AsC2SeTi4 in No. 187, neutral Ti vacancy defect (VTi) (site 1 of 2), 32 atoms/cell | v2-sregTM | DOS within ~0.4 eV of EF: 0.471 states/eV per atom
Al in No. 139, Mg on a lattice site (MgAl), on 1 of 36 sublattice sites | rVV10 (remark: doubtful: it includes the strain energy of another functional's geometry) | ΔE_sub: 0.11 eV
FeTa (110) surface in No. 221, 8.6 Å thick | PET-OMat-S (machine-learned potential) | surface energy σ: 2.24 J/m^2
NbPd4Pt (100) surface in No. 65, 7.8 Å thick | hybrid DFT (HSE06) (remark: doubtful: it includes the strain energy of another functional's geometry) | surface energy σ: 1.91 J/m^2
Cu2RuY8, slab cut parallel to the (110) plane, ca. 10 Å thick, in the ordered crystal's own setting, outermost Y sites occupied by Gd | hybrid DFT (HSE06) | DOS within ~0.2 eV of EF: 0.620 states/eV per atom | spin polarization near the Fermi level: 0.51 % | largest on-site spin moment: 7.202 μ_B
tellurantimony (Sb2Te3) | r²SCAN+D3(BJ) | calculated largest eigenvalue gap in the neighborhood of the Fermi level: 0.292 eV | calculated energy of the lowest unoccupied state relative to the highest occupied state: 0.292 eV [measured: band gap = 0.3 eV (tetradymite, 298 K)]
Br3Y in No. 148, two-dimensional crystal, 1 layer thick | r²SCAN+D3(BJ) | calculated E_gap: 4.60 eV
Mg2PtSr (11-20) surface in No. 160, 11.5 Å thick | vdW-DF3-opt1 | vacuum work function: 3.32 eV
HfFe2Ge in Fm-3m, (110) surface, 8.4 Å film | PBEsol+DMFT | calculated E_gap: 0.00 eV
CaGa4O7 in No. 15, substitutional C on the O site (CO) (site 1 of 4), on 1 of 14 sublattice sites | LC-ωPBE | calculated largest eigenvalue gap in the neighborhood of the Fermi level: 8.152 eV | calculated energy of the lowest unoccupied state relative to the highest occupied state: 8.152 eV | total spin magnetic moment of the cell: 2 μ_B | largest on-site spin moment: 1.107 μ_B
CaAlAsO in P63mc, (11-20) surface, 7.8 Å film | r²SCAN+D3(BJ) | surface energy σ: 1.06 J/m^2
BaBi2Mg (100) surface in No. 129, 9.3 Å thick | DFT-PBEsol | mean nearest-neighbour distance: 3.076 Å | extent of the slab's atomic coordinates along the surface normal: 7.453 Å | min. internuclear distance: 2.777 Å
Zn2ZrTi2SnO10 in Cm | DFT (r2SCAN) | formation energy: -2.63 eV/atom
Mo2Se5Te3VW in No. 6 | r²SCAN+D3(BJ) | mean nearest-neighbour (NN) distance of molybdenum for a coordination number of 6: 2.620 Å | mean nearest-neighbour (NN) distance of tungsten for a coordination number of 6: 2.565 Å
PdSi2Y3Zn3 in No. 189 | r²SCAN+SOC | formation energy: -0.76 eV/atom
Sr2AuN in R-3m | DFT-PBEsol | volume: 23.3 Å³ per atom [measured: Sr2AuN (Cmcm): volume = 23.61 Å³/atom (diffraction)]